Cu2CdGeSeTe3 (Cm) by SG4 → ΔHf -0.1 eV per atom
La2Fe2Si2C (C2/m) by DFT (r2SCAN) → ΔHf -0.5 eV per atom
lithium rhodium sulfide (LiRhS₂) (P3̄m1) by PBEsol+SOC → calculated minimum direct band gap 0.919 eV
lanthanum rhodium germanide (LaRh₂Ge₂) (I4/mmm) by DFT (r2SCAN) → ρ(300 K) 22 micro-ohm cm
calcium zinc telluride (Ca₂ZnTe₃) (P3̄m1) by SCAN+rVV10 → V/N 29 Å³ per atom
CsK₃H₃Br (Pmmm) by DFT (PBEsol) (remark: doubtful: the cell and its end members may not have kept one structure) → enthalpy of mixing ΔH_mix from the Pmmm end members Cs₄H₃Br and K₄H₃Br 7.245 meV atom⁻¹
ZrNbMn2 (P4/mmm) by DFT-LDA → DOS near EF (about ±0.2 eV) 0.931 states/eV per atom, mean magnitude of the group velocity on the Fermi surface 3.291 10⁵ m/s, maximum spin magnetic moment on a single atom 0.001 μB
yttrium aluminum nitride (Y₆Al₂N) (Fm3̄m) by DFT (r2SCAN) → V/N 25 Å³ per atom
magnesium cadmium zinc sulfide (MgCdZn₂S₄) (I4̄2m), uniaxially strained by -0.75% along [110] by hybrid DFT (HSE06) → calculated E_gap 3.2 eV
MgGeSe₂ (P3̄m1) by DFT (r2SCAN) → hole eff. mass (directional harmonic avg.) 0.758 m_e
potassium sodium zinc hydride (KNa₂ZnH₅) (Immm) by DFT (r2SCAN) → lowest ω_opt(Γ) (< 0 if imaginary) 83.41 1/cm, one-third of the trace of the high-frequency dielectric tensor 3.812, long-wavelength index of refraction (isotropic average) 1.952
calcium aluminum tantalum oxide (Ca₂AlTaO₆) (Fm3̄m) by MACE-MPA-0 (machine-learned potential) → ΔHf -3.2 eV per atom
MoSi2-type Au₂Al (I4/mmm), uniaxially strained by +0.8% along [110] by hybrid DFT (HSE06) → V/N 16 Å³ per atom
zinc tantalate (C2/m) by DFT (r2SCAN) → lowest ω_opt(Γ) (< 0 if imaginary) -113.7 1/cm, one-third of the trace of the high-frequency dielectric tensor 4.247, long-wavelength index of refraction (isotropic average) 2.061
lithium iridium telluride (LiIrTe₂) (P3̄m1) by DFT (r2SCAN) (remark: doubtful) → one-third of the trace of the high-frequency dielectric tensor 18.32, long-wavelength index of refraction (isotropic average) 4.280
Hf₃TiRh₂ intermetallic (P4/mmm) by PET-MAD-S 1.6 (machine-learned potential) (remark: without LO-TO splitting) → ω_max(Γ) 226 1/cm
Si₃Sn (I4/mmm) by r2SCAN+rVV10 → V/N 18 Å³ per atom
magnesium yttrium scandium oxide (MgY₂ScO) (P4/mmm) by HISS (remark: doubtful: it relaxed to a cell whose proportions differ from the given one's by over 8%) → lowest ω_opt(Γ) (< 0 if imaginary) 108.7 1/cm
wurtzite CdO (P63mc) by DFT (PBEsol) → lowest ω_opt(Γ) (< 0 if imaginary) 55.00 1/cm, average κL at 300 K 14.14 W/(m K), lattice contribution to the thermal conductivity normal to the c axis at 300 K 12.04 W/(m K), lattice thermal conductivity in the c direction at 300 K 18.33 W/(m K), average lattice thermal conductivity of the isotopically pure crystal at 300 K 14.66 W/(m K)
CIN (R3m), 2 GPa by HSE06+D3 (remark: without LO-TO splitting) → ω_max(Γ) 2311 1/cm [experiment: CIN (R3m) at ambient pressure: highest zone-centre phonon 2172 cm⁻¹ (78 K, Raman)]
Pb₆S₅Se (P3̄m1) by DFT-LDA → incompressibility 64 GPa
KIn₂ClBr₂ (I4/mmm) by DFT (PBEsol) → hole eff. mass (directional harmonic avg.) 0.314 m_e, VRH shear modulus G 6.92 GPa, polycrystalline Young's modulus (Hill) 18.60 GPa, single-crystal elastic constant C11 29.47 GPa, single-crystal elastic constant C12 22.54 GPa
Pb₄Cd₂S₃Se₃ (C2/m), uniaxially strained by +0.75% along [010] by hybrid DFT (HSE06) → maximum first-shell Pb–neighbour separation r_max 3.127 Å, average lateral strain -0.222 %
Tl₂O₆BrCl (R3m) by MACE-MPA-0 (machine-learned potential) (remark: doubtful: it relaxed to a cell whose proportions differ from the given one's by over 8%) → V/N 20 Å³ per atom
lanthanum tantalate (Cmc2₁), (100)-plane biaxial strain: +1.5% by r2SCAN+SOC → V/N 14 Å³ per atom [experiment: unstrained LaTaO4 (Cmc21): volume 13.63 Å³/atom (diffraction)]
Li7O2Cl3 (I4/mmm) by MACE-MPA-0 (machine-learned potential) → ΔHf -1.9 eV per atom
lutetium oxide (R3̄) by r2SCAN+rVV10 → calculated minimum direct band gap 4.238 eV [experiment: Lu2O3 (Ia-3): band gap 5.5 eV (optical edge)]
molybdenum tungsten telluride (MoW₃Te₈) (P6̄m2) by DFT-LDA (remark: doubtful: it includes the strain energy of another functional's geometry) → enthalpy of mixing ΔH_mix from the P6̄m2 end members MoTe₂ and WTe₂ -0.909 meV atom⁻¹
TaAu intermetallic (P4/nmm) by N12 → V/N 17 Å³ per atom
Ba2Sr2InGa3Al4 (I4mm), +4.5% shear strain between [110] and [001] by DFT (r2SCAN) (remark: without LO-TO splitting) → ω_max(Γ) 267 1/cm
palladium platinum fluoride (PdPtF₆) (R3̄), uniaxially strained by -1% along [0001] by DFT (r2SCAN) → lattice parameter a 5.065 Å, c lattice constant 14.34 Å, mass per unit volume 6.498 g/cc, mean nearest-neighbour distance 1.987 Å, maximum first-shell F–neighbour separation r_max 2.107 Å [experiment: unstrained PdPtF6 (LiSbF6 type, R-3): a = 5.04, c = 14.18 Å]
Ca₂MgAu intermetallic (Cmmm) by DFT-LDA → DOS near EF (about ±0.4 eV) 0.685 states/eV per atom